Computed values

Compound, Space group, Case, Method, Remark, Result, experiment
W3MoS6Se2, P-6m2, "neutral native S interstitial (S_i), 36-atom cell, from the pure elements", LDA, doubtful: it includes the strain energy of another functional's geometry, energy of formation 0.52 eV, -
MgZnSnO4, Cm, "F on the O site (F_O) (site 5 of 6), 1 in 16", LDA, doubtful: it includes the strain energy of another functional's geometry, substitutional energy -0.14 eV, -
LaPd2O4, I4_1/a, "neutral native O interstitial (O_i), 28-atom cell", r²SCAN, -, max. displacement of host atoms 0.675 angstrom, -
Zr2AuC, Cmcm, "(001) surface, 7.0 Å film", GGA-PBEsol, -, average DOS within approximately ±0.2 eV of the Fermi level 0.890 states/eV per atom, -
Rb2PtH6, Fm-3m, "(110) face, 11.9 Å film", HSE06, -, E_vac − E_VBM 6.18 eV, -
rhombohedral Al4C3, -, "Ag on the Al site (Ag_Al) (site 1 of 2), 1 in 16", r2SCANh, -, calculated highest occupied to lowest unoccupied eigenvalue gap 0.000 eV, -
Mn2ZrGe2, -, "(100) film, about 8 Å thick (on the ordered crystal's own axes), with Fe for the outermost Mn", GGA-PBEsol, -, vacuum work function 4.34 eV, -
Mo3SnS7Te, P3m1, "Sb substituting for Mo (site 1 of 3), 8.33% Sb", r2SCAN+rVV10, -, average DOS within approximately ±0.4 eV of the Fermi level 0.129 states/eV per atom, -
CuAl2-type FeGe2, -, -, r²SCAN, -, a-axis lattice constant 5.926 angstrom; c-axis lattice parameter 4.910 angstrom, "a = 5.89, c = 4.936 Å (4.2 K, neutron powder diffraction)"
Pt3TeS4Se, -, "I substituting for S (site 1 of 2) in a sheet, 1 in 16", optB86b-vdW, doubtful, vacuum work function 4.39 eV, -
Y2IrRh, P4/mmm, "Au on the Rh site (Au_Rh), 1 in 8", PET-OMat-S (machine-learned potential), -, substitutional energy 0.02 eV, -
Co4CuSe8, F-43m, "(001) face, 9.8 Å film", MACE-MPA-0 (machine-learned potential), -, E_surf 0.43 J/m^2, -
YbHg, Pm-3m, "Ti on the Yb site (Ti_Yb), 1 in 16", SevenNet-0 (machine-learned potential), -, substitutional energy 1.53 eV, -
BaZrF6, Cmme, "(110) surface, 9.5 Å film", HSE03, -, E_vac − E_VBM 9.72 eV, -
InAl3N4, R3m, "(11-20) face, 8.0 Å film", HSE06, -, calculated lowest direct bandgap 2.399 eV, -
Ca2PN3, Cmce, "(001) face, 5.6 Å film", AM05, -, calculated lowest direct bandgap 2.485 eV, -